Simulation summary

At the revPBE+D3(BJ) level, SrCdSi3 (I4mm) (remark: doubtful: it includes the strain energy of another functional's geometry) shows a ΔEf of -0.12 eV/atom.
At the DFT-LDA level, Hf2Ti2N4BrCl3 (Pm, No. 6) (remark: doubtful: it includes the strain energy of another functional's geometry) shows a ΔEf of -1.95 eV/atom.
According to PW91, Cd8TeSe7 (P3m1, No. 156) (remark: doubtful: it includes the strain energy of another functional's geometry) has a ΔEf of -0.61 eV/atom.
According to GGA-PBE, W2MoSi6 (C222) has a ΔEf of -0.34 eV/atom.
At the PBE+D3(BJ) level, InGaSe2 (P63mc, No. 186) shows a ΔEf of -0.49 eV/atom.
According to r²SCAN, ZrPtSi2 (Pmn21, No. 31) (remark: doubtful: it includes the strain energy of another functional's geometry) has a ΔEf of -0.73 eV/atom.
At the PET-OMAD-S (machine-learned potential) level, HfZr3Se8 (C222) shows a ΔEf of -1.21 eV/atom.
At the SevenNet-0+D3(BJ) (machine-learned potential) level, H3OF (Pnma, No. 62) shows a ΔEf of -1.39 eV/atom.
At the GGA-PBEsol level, Si5Ge3 (P-43m, No. 215) shows a ΔEf of 0.02 eV/atom.
According to MACE-MPA-0 (machine-learned potential), MgCd2ZnTe2Se2 (P1, No. 1) has a ΔEf of -0.69 eV/atom.
At the r²SCAN level, RbK5F6 (C2/m, No. 12) shows a ΔEf of -2.91 eV/atom.
According to PET-MAD-S 1.6 (machine-learned potential), GaAlAsP (I212121, No. 24) has a ΔEf of -0.57 eV/atom.
According to GGA-PBE, Ca2Pb3SnSb2 (P-4m2) has a ΔEf of -0.37 eV/atom.
As measured, Cu3Al (phase not stated) has a formation enthalpy of -16.8 kcal/mol, or -0.182 eV/atom (298 K). At the r²SCAN level, Cu3Al (P21/m, No. 11) (remark: doubtful: it includes the strain energy of another functional's geometry) shows a ΔEf of -0.11 eV/atom.
At the MACE-MPA-0 (machine-learned potential) level, ZnAl2 (Immm) shows a ΔEf of 0.04 eV/atom.
At the RPBE level, Pd2Au3Sb2Si3 (P2/m, No. 10) shows a ΔEf of 0.02 eV/atom.
At the GGA-PBEsol level, MgZnSnSe4 (Aem2, No. 39) shows a ΔEf of -0.64 eV/atom.
According to GGA-PBEsol, NaLi2N3C3O3 (Cm) (remark: doubtful: it includes the strain energy of another functional's geometry) has a ΔEf of -0.98 eV/atom.
At the MACE-MPA-0 (machine-learned potential) level, CuNi3Sn2 (Immm) shows a ΔEf of -0.14 eV/atom.
According to GGA-PBEsol, CoAg2Cu (C2/m, No. 12) has a ΔEf of 0.34 eV/atom.
According to PET-OMAD-S (machine-learned potential), Sc5GaN6 (C2/m) has a ΔEf of -1.76 eV/atom.
At the SevenNet-l3i5 (machine-learned potential) level, CsSrBr3 (Pnma) shows a ΔEf of -2.12 eV/atom.
According to AM05, MgAl (Fd-3m, No. 227) has a ΔEf of 0.06 eV/atom.
According to PET-OMat-S (machine-learned potential), Sc3AlIn2N6 (C2/m, No. 12) has a ΔEf of -1.02 eV/atom.
At the GGA-PBEsol level, CoNiSi (Pnma, No. 62) shows a ΔEf of -0.56 eV/atom.
According to PET-OMAD-S (machine-learned potential), Hg4Zn2Se3Te3 (Pm, No. 6) has a ΔEf of -0.26 eV/atom.
According to GGA-PBEsol, InB5N6 (P31m, No. 157) has a ΔEf of -0.87 eV/atom.
In the lab, GaSb (F-43m) shows a formation enthalpy of -41.9 kJ/mol. At the r²SCAN level, wurtzite gallium(III) antimonide shows a ΔEf of -0.22 eV/atom.
According to PBE+rVV10L, La2Y2Sc3AlO12 (P-4, No. 81) (remark: doubtful: it includes the strain energy of another functional's geometry) has a ΔEf of -3.46 eV/atom.
At the PBE+D3 level, Hg2AlIn3Se8 (C2, No. 5) (remark: doubtful: it includes the strain energy of another functional's geometry) shows a ΔEf of -0.53 eV/atom.
In experiments on GaSe (phase not stated), the formation enthalpy is -38 kcal/mol (298 K). At the PET-OMat-S (machine-learned potential) level, 4H-gallium monoselenide (remark: doubtful: it includes the strain energy of another functional's geometry) shows a ΔEf of -0.57 eV/atom.
According to MS2, Sc3Al2InN6 (Cm, No. 8) (remark: doubtful: it includes the strain energy of another functional's geometry) has a ΔEf of -1.30 eV/atom.